Calculated properties

Crystal & Space group & Theory & Mean density of states in a window of roughly ±0.2 eV centred on E_F [states/eV per atom] & DOS spin polarization near E_F [%] & Highest spin magnetic moment among all atomic sites [μ_B] & experimental value \\
\hline
manganese distannide (MnSn2) & I4/mcm & GGA-PBE & 0.553 & -34.11 & 2.132 & ordered moment 2.33 μB (for Mn, neutron diffraction) \\